Computed values

B2 NiAl (Pm-3m), (110) surface, 4.1 Å film by DFT-PBEsol -> work function 4.83 eV; vs observed: work function = 4.8 eV (single crystal, (110) face)
HfZrO4 (Cmmm), Bi substituting for Zr, 1 in 4 by DFT-PBE (remark: doubtful) -> net spin moment of the cell 0.500 μB, largest spin moment on one atom 0.166 μB
ε-Cu3Sn (Pmmn), (100) surface, 6.4 Å film by DFT-PBE -> work function 4.69 eV
BaRhAgAs2 (I-4m2) by DFT-PBEsol (remark: doubtful: it includes the strain energy of another functional's geometry) -> energy of formation -0.45 eV/atom
CuPt-ordered GaP0.5As0.5 by PET-OMat-S (machine-learned potential) -> volume 22.3 Å³/atom
In2AlN2As (Pm), Se substituting for N (site 1 of 4), 25% Se by DFT-PBEsol -> density of states within about 0.4 eV of the Fermi level 0.196 states/eV per atom
CuBiOTe (P4/nmm), neutral Cu-on-Te antisite, 32-atom cell, from the pure elements by PW91 (remark: doubtful: it includes the strain energy of another functional's geometry) -> defect formation energy 1.96 eV
PtPd3S4 (Fmmm, orthorhombic) by DFT-r2SCAN -> shear modulus (Hill average) 24.60 GPa, Young's modulus (Hill average) 69.02 GPa, energy of mixing from PtS and PdS in the P42/mmc structure -1.177 meV/atom, Poisson's ratio (Hill average) 0.403, longitudinal speed of sound in a polycrystal 4.614 km/s, transverse speed of sound in a polycrystal 1.862 km/s
CdInSrSb2 (P3m1, trigonal) by LDA (VWN) -> density of states within about 0.4 eV of the Fermi level 0.281 states/eV per atom
Sr2H2BrCl (P4mm, tetragonal) by WC -> mean electron mass 0.55 m_e
rock-salt SrO, (001)-oriented surface, thickness t = 15.4 Å by DFT-PBEsol -> ionization energy 3.64 eV
Cd3Br4Cl2 (P-1, triclinic), nanosheet, 1-layer-thick film by DFT (LDA) -> mean electron mass 0.70 m_e
PbF2 (P41212, tetragonal), (001)-oriented surface, thickness t = 8.0 Å by HSE06@PBE -> computed smallest direct gap 5.952 eV; vs observed: bulk PbF2 (CaF2 type, Fm-3m): band gap = 5.0 eV (approximate)
NiCuZn2 (Pmmm), (110) surface, 4.2 Å film by DFT-r2SCAN (remark: doubtful) -> density of states within about 0.2 eV of the Fermi level 0.543 states/eV per atom
Zr3Hf2C2N3 (Immm, orthorhombic), (010)-oriented surface, thickness t = 9.1 Å by DFT-PBEsol -> density of states within about 0.2 eV of the Fermi level 0.171 states/eV per atom
Au, (111) film, about 12 Å thick, with Pt for the outermost Au by DFT (LDA) -> density of states within about 0.2 eV of the Fermi level 0.514 states/eV per atom